First-principles data

Bi2Ca15Sr3Te16 in P1, triclinic, closely spaced impurity pair | r2SCAN meta-GGA (remark: doubtful: the cells may be in different spin or electronic states, so their differences needn't come from the stated change) | binding energy Eb of the defect pair (negative for attraction) -0.841 eV
Cl4Cs2Mg(100) slab in I4/mmm, tetragonal, d_slab = 5.1 Å | DFT-LDA | γ_surf 0.28 J m-2
Mg9In2Sn in P4/mmm, neutral In vacancy, 24-atom cell, from the pure elements | GAM | formation energy 2.14 eV
Y5Zn(110) slab in P4/mmm, tetragonal, d_slab = 10.0 Å | r2SCAN meta-GGA | mean density of states in a window of roughly ±0.2 eV centred on EF 1.564 states/eV per atom
pyrite-type PbO2 in Pa-3 | DFT-LDA (remark: doubtful: it includes the strain energy of another functional's geometry) | ΔHf -1.17 eV atom⁻¹ [experiment: PbO2 (rutile, P42/mnm): formation enthalpy = -277 kJ/mol (298 K)]
V5S8 in C2/m | r2SCAN+D3(BJ) | largest local magnetic moment (spin contribution) 1.933 μB [experiment: ordered moment = 1.5 μB (for V, neutron diffraction)]
Ni5PPt6(010) slab in Immm, orthorhombic, d_slab = 10.4 Å | r2SCAN meta-GGA | mean nearest-neighbour (NN) spacing 2.427 Å | distance between the top and bottom atomic planes of the slab 9.463 Å | shortest interatomic distance 2.309 Å
C4Mo2SiTi in P3m1, trigonal, neutral titanium monovacancy (V_Ti), vs. pure elements, 32 atoms/cell | HSE06 hybrid DFT (remark: doubtful: it includes the strain energy of another functional's geometry) | formation energy 6.33 eV
AgAl3Cu(110) slab in I4mm, tetragonal, d_slab = 4.0 Å | r2SCAN meta-GGA | vacuum work function 4.34 eV
CsRhSe2 in P-3m1, trigonal | HISS | calculated minimum direct band gap 2.526 eV
BaIn2Sb in P4mm, neutral Sb vacancy, 32-atom cell | HSE06 hybrid DFT | mean density of states in a window of roughly ±0.4 eV centred on EF 0.292 states/eV per atom
FeNa2O4Tl in P2/m, monoclinic, hafnium substituting for thallium (Hf_Tl), site fraction 1/4 | PBEsol+DMFT | maximum PM-phase persistent d-shell moment 4.773 μB | largest instantaneous d-shell magnetic moment 4.795 μB